Simulation summary

Experiment gives unstrained MoTe2 (P63/mmc) a volume of 24.96 Å³/atom (diffraction). At the r2SCAN+rVV10 level, 2H-molybdenum ditelluride (P63/mmc) (+1% uniaxial strain along [11-20]) shows a volume of 25.9 Å³ per atom. According to SevenNet-l3i5 (machine-learned potential), monoclinic Ge5N8Si (Pm) (+1% biaxial strain in the (001) plane) has a volume of 12.5 Å³ per atom.